{"compound": "VRaHO2", "space_group": "P4/mmm, No. 123", "system": "u: 7.5, double counting: following, kelvin: 600", "method": "PBEsol+DMFT at 600 K with U = 7.5 eV, paramagnetic", "paramagnetic DMFT band gap [eV]": 0.3, "largest long-lived local moment along one axis in paramagnetic DMFT [μB]": 2.0, "largest DMFT instantaneous on-site magnetic moment (z component) [μB]": 2.19}
{"compound": "potassium silver oxide K3AgO", "space_group": "Pm-3m, No. 221", "method": "r2SCAN meta-GGA", "mass per unit volume [g cm⁻³]": 2.70, "E_hull (compound itself excluded from the hull) [meV atom⁻¹]": 60, "cohesive energy [eV per atom]": 2.29}
{"compound": "BaPrNiO4", "space_group": "Cmmm", "method": "r2SCAN meta-GGA", "remark": "4f moments left out", "max. atomic moment [μB]": 1.39, "saturation magnetic polarisation Js [T]": 0.00, "ferromagnetic stabilization energy relative to the lowest competing magnetic order [meV per magnetic atom]": -59}
{"compound": "AlTaO4 (aluminum orthotantalate)", "space_group": "F-43m, No. 216", "method": "HSE06 hybrid DFT", "formation enthalpy [eV per atom]": -2.99}
{"compound": "intermetallic HfBe", "space_group": "Pm-3m, No. 221", "method": "DFT (PBE)", "mean atomic volume [Å³/atom]": 15.2}
{"compound": "thallium gold selenide TlAuSe", "space_group": "Cmcm, No. 63", "method": "DFT (PBE)", "mass per unit volume [g cm⁻³]": 8.46, "E_hull (compound itself excluded from the hull) [meV atom⁻¹]": 17, "cohesive energy [eV per atom]": 2.82}
{"compound": "intermetallic Rh4CuAl3", "space_group": "Im-3m, No. 229", "method": "r2SCAN meta-GGA", "compression modulus [GPa]": 216}
{"compound": "rhodium iridium oxide RhIrO4", "space_group": "P2_1/c, No. 14", "method": "r2SCAN, from the elastic constants", "compressional wave speed in the polycrystal [km/s]": 6.66, "polycrystalline transverse sound velocity [km/s]": 3.34, "θD from the elastic constants Cij [K]": 496}
{"compound": "LiMnFeCl6", "space_group": "C2", "method": "r2SCAN+U", "formation enthalpy [eV per atom]": -1.41}
{"compound": "LuHfTaB6", "space_group": "P-6m2", "method": "r2SCAN meta-GGA", "mass per unit volume [g cm⁻³]": 11.23, "cohesive energy [eV per atom]": 7.12, "DOS at the Fermi level [per eV per atom]": 0.09}
{"compound": "cesium indium bromide CsInBr3", "space_group": "Fm-3m, No. 225", "method": "HSEsol", "mean atomic volume [Å³/atom]": 36.8}
{"compound": "intermetallic LuPd2Al", "space_group": "Fm-3m, No. 225", "method": "r2SCAN meta-GGA", "magnetic moment [μ_B/atom]": 0.00}
{"compound": "ZrOs3B2", "space_group": "P6/mmm", "method": "DFT (PBE)", "mean atomic volume [Å³/atom]": 13.0}
{"compound": "intermetallic K2NaScBi2", "space_group": "Ibam, No. 72", "method": "HSE06 hybrid DFT", "calculated smallest direct gap [eV]": 1.52}
{"compound": "LiCaLuAu", "space_group": "F-43m", "method": "r2SCAN meta-GGA", "magnetic moment [μ_B/atom]": 0.00}
{"compound": "NaCuNb2O6", "space_group": "R3", "method": "r2SCAN meta-GGA", "mean atomic volume [Å³/atom]": 11.4}
{"compound": "GdGa3", "space_group": "P63/mmc", "method": "r2SCAN meta-GGA", "magnetic moment [μ_B/atom]": 0.00}
{"compound": "strontium aluminum telluride SrAl2Te4", "space_group": "I422, No. 97", "method": "DFT (PBE)", "magnetic moment [μ_B/atom]": 0.00}
{"compound": "rubidium nickel fluoride Rb3NiF7", "space_group": "P4/mbm, No. 127", "method": "r2SCAN meta-GGA", "magnetic moment [μ_B/atom]": 0.00}
{"compound": "Cr2Fe3Si3O12 garnet", "method": "r2SCAN+U", "remark": "the magnetic order is undecided", "max. atomic moment [μB]": 3.58, "saturation magnetic polarisation Js [T]": 1.05}
{"compound": "intermetallic FeBe3", "space_group": "I4/mmm, No. 139", "method": "r2SCAN meta-GGA", "formation enthalpy [eV per atom]": -0.06}
{"compound": "Sn(IO3)4 (stannic iodate)", "space_group": "P-1, No. 2", "experiment": "volume 15.65 Å³/atom (296 K, diffraction)", "method": "r2SCAN+rVV10", "mean atomic volume [Å³/atom]": 15.3}
{"compound": "potassium scandium selenide KScSe2", "space_group": "P-3m1, No. 164", "method": "r2SCAN+rVV10", "mean atomic volume [Å³/atom]": 26.0}
{"compound": "cesium lutetium indium chloride Cs2LuInCl6", "space_group": "I4/m, No. 87", "method": "r2SCAN+rVV10", "mean atomic volume [Å³/atom]": 33.5}